DFT results

compound, space group, case, functional, remark, result, measured
GaAl2N3, Cmc21, "neutral N vacancy (site 3 of 3), 48-atom cell", HSE06@PBE, -, calculated widest gap near the Fermi level 2.724 eV; calculated gap between filled and empty levels 1.141 eV; net spin moment of the cell 1 μB; largest spin moment on one atom 0.061 μB, "GaAl2N3 (alloy, P63mc): band gap 4.87 eV (film, optical transmittance and reflectance)"
La2Y2Lu2O9, P3m1, "neutral Lu-on-Y antisite (site 1 of 2), 45-atom cell, from the pure elements", PBE, -, formation energy 0.29 eV, -
BiSbSe3, -, "neutral Se vacancy (next to 3 Bi and 3 Sb) in a sheet, 35-atom cell", PBE0@PBE, doubtful, ionization energy 6.02 eV, -
tetragonal CsHF₂, -, "Ba-for-Cs substitution (BaCs), site fraction 1/8", PBE, -, lattice constant a 6.236 Å; lattice constant c 8.138 Å; mean distance from the doped site to its 8 nearest neighbours 2.751 Å; change in volume per atom 2.159 %, -
Ta₂AgAl₅, P4/mmm, "Cu-for-Ag substitution (CuAg), site fraction 1/4", r2SCAN, -, density of states within about 0.4 eV of the Fermi level 0.488 states/eV per atom, -
In₃AlGa₂N₆, Cm, -, GFN1-xTB (tight binding), -, shear modulus (Hill average) 36.94 GPa; Young's modulus (Hill average) 96.97 GPa; highest zone-centre vibration of the computed cell 477.9 cm⁻¹, -
HfZrTi₂S₈, Pm, "Bi-for-Ti substitution (BiTi) (site 1 of 2), site fraction 1/4", PBE, doubtful: it includes the strain energy of another functional's geometry, substitution energy 3.81 eV, -
InGaSSe, P3m1, "neutral vacancy on the In sublattice (VIn) (next to 1 In and 3 S), 48-atom simulation cell, with respect to the elemental phases", PBE+D3(BJ), -, formation energy 2.52 eV, -
Bi₂Sb₄Se₆Te₃, -, "P-for-Se substitution (PSe) (next to 3 Sb) in a sheet, site fraction 1/12", PBE, -, work function 5.53 eV, -
ordered Ga₀.₇₅Al₀.₂₅N, Pmc2₁, -, PBE, -, lattice constant a 3.195 Å; lattice constant b 11.06 Å; lattice constant c 5.194 Å, -
(100)-oriented Li₂Sr₂CTe surface, Pmn2₁, film thickness 6.2 Å, LDA, doubtful: it includes the strain energy of another functional's geometry, surface energy 0.39 J/m², -
Pt5InP, P4/mmm, "neutral In-on-P antisite, 28-atom cell", PBE, -, density of states within about 0.4 eV of the Fermi level 0.285 states/eV per atom, -
GeSiO4, Cmmm, -, rSCAN, doubtful: it includes the strain energy of another functional's geometry, formation energy -2.37 eV per atom, -
zinc-blende HgSe, F-43m, -, r2SCAN, -, volume 29.7 Å³ per atom, volume 28.15 Å³/atom (diffraction)
LiMg₆MnO₈, P4/mmm, "neutral vacancy on the O sublattice (VO) (next to 2 Li and 4 Mg), 32-atom simulation cell, with respect to the elemental phases", PBEsol, -, formation energy 5.95 eV, -
MoW₂S₃Se₃, -, 2D form, PET-OMat-S+D3(BJ) (machine-learned potential), -, formation energy -0.68 eV per atom, -
(110)-oriented GaP surface, -, film thickness 3.8 Å, PBEsol, -, surface energy 0.70 J/m², "surface energy 0.94 J/m² ((110) face, fracture energy, fracture experiments)"
ScSbSe₂Te, R3m, -, r2SCAN+D3(BJ), -, volume 27.1 Å³ per atom, -
Pb₂CSe₂, I4̄m2, "P-for-C substitution (PC), site fraction 1/5", revPBE+D3(BJ), doubtful: it includes the strain energy of another functional's geometry, substitution energy -2.18 eV, -
Ti₄C₃N, R3̄m, "neutral vacancy on the Ti sublattice (VTi) (next to 6 C), 32-atom simulation cell, with respect to the elemental phases", r2SCAN, doubtful: it includes the strain energy of another functional's geometry, formation energy 8.72 eV, -
CaAl₂Si₂, P3̄m1, "neutral vacancy on the Si sublattice (VSi), +1% biaxial strain in the (0001) plane, 30-atom supercell", PBE, -, density of states within about 0.4 eV of the Fermi level 0.218 states/eV per atom, -
(110)-oriented CaF₂ surface, Fm3̄m, film thickness 9.4 Å, PBE, -, electron affinity 0.84 eV, -
CaV2O6, C2/m, "(110) surface, 6.9 Å film", PBE, -, calculated band gap 2.86 eV, -
(112̄0)-oriented wurtzite AlSb surface, P6₃mc, film thickness 4.4 Å, MACE-MPA-0 (machine-learned potential), -, surface energy 0.44 J/m², -